First-principles data

Ta3Mn2Ag (P4/mmm, #123)
functional: PET-OMat-S (machine-learned potential)
incompressibility: 184 GPa

LiAgAl2Sn2Se8 (Imm2, #44), +1.5% axial strain along [001] at fixed cross-section
functional: PBEsol
calculated direct band gap: 0.200 eV

Be2Zn2S3Se (P3m1, #156)
functional: GLLB-SC
hole effective mass (harmonic mean over directions): 0.473 m_e

Co6Cu2FeNi (Amm2, #38)
functional: GAM
density of states within about 0.2 eV of the Fermi energy: 0.891 states/eV per atom
spin polarization around the Fermi energy: -68.28 %
maximum local spin moment: 2.763 μB

Au3GaSbBi (P21/m)
functional: MACE-MPA-0 (machine-learned potential)
average volume per atom: 23 Å^3/atom

Ta3W2Mo3 (Immm, #71)
functional: OFR2
calculated VBM–CBM gap: 0.0 eV

Cu3AuSn6 (R-3m, #166), -3% axial strain along [0001] at fixed cross-section
functional: r2SCAN
calculated VBM–CBM gap: 0.0 eV

K2MnS2 (Ibam, #72), +1.5% axial strain along [100] at fixed cross-section
functional: PBEsol
hole effective mass (harmonic mean over directions): 0.938 m_e
maximum local spin moment: 4.063 μB
strain-induced change in total energy: 0.305 meV/atom
longitudinal stress in uniaxial tension (+) or compression (−): 0.544 GPa
experiment: unstrained K2MnS2 (orthorhombic K2MnS2 type, Ibam): ordered moment 2.279 μB (single crystal, for Mn, 4 K, single-crystal neutron diffraction)

MgZnSiAl2 (I4mm, #107), at the lattice parameters of MgZnGaAl2
functional: LDA
density of states within about 0.2 eV of the Fermi energy: 0.414 states/eV per atom

Fe3AlGe2 (P6/mmm, #191)
functional: r2SCAN
net magnetization: 1.0 μB per atom

SrRh2O6 (P-31m)
functional: WC
E_form: -1.3 eV atom⁻¹

Ag2CdSnSTe3 (Cc, #9)
functional: HSE06
calculated VBM–CBM gap: 0.6 eV

Sr2PdAl (R3m)
functional: AM05
remark: doubtful: it includes the strain energy of another functional's geometry
E_form: -0.4 eV atom⁻¹

CoFe6 (R-3m, #166)
functional: PBEsol
density of states within about 0.2 eV of the Fermi energy: 1.666 states/eV per atom

BeCd2SSe2 (Imm2, #44)
functional: r2SCAN
average volume per atom: 23 Å^3/atom

Pt8Cu3AgGa4 (Immm), at 2.5 GPa
functional: r2SCAN
maximum distance from Cu to its first-shell neighbors: 2.950 Å
change in cell volume: -1.152 %

MgVO3 (Cmcm, #63), under biaxial strain of -1% in the (010) plane
functional: MACE-MPA-0 (machine-learned potential)
average volume per atom: 14 Å^3/atom
experiment: unstrained MgVO3 (Cmmm): volume 13.88 Å³/atom (diffraction)

LaPdInGa2 (Imm2), +4.5% biaxial strain in the (100) plane, other dimensions held
functional: vdW-DF-C09
density of states within about 0.2 eV of the Fermi energy: 0.546 states/eV per atom

MnFe4Pt3Pd4 (Pmmm, #47), +4.5% [100]/[010] shear strain
functional: PET-OMat-S (machine-learned potential)
remark: not the ground state
strain-induced change in total energy: 9.267 meV/atom
τ: 4.612 GPa

BaNdMn2O5 (P4/mmm)
functional: r2SCAN
average volume per atom: 13 Å^3/atom

HgAsP (R3m, #160)
functional: r2SCAN
E_form: 0.0 eV atom⁻¹

Ba2Pt3CuSn4 (P-4m2, #115), +3% [001] uniaxial strain
functional: HISS+SOC
density of states within about 0.2 eV of the Fermi energy: 0.408 states/eV per atom

scheelite-type SrMoO4 (I41/a)
functional: r2SCAN
remark: doubtful: it includes the strain energy of another functional's geometry
E_form: -2.8 eV atom⁻¹
experiment: formation enthalpy -371.3 kcal/mol (298 K)

Pb3Sn2SeTe4 (Imm2, #44)
functional: PBEsol
E_form: -0.4 eV atom⁻¹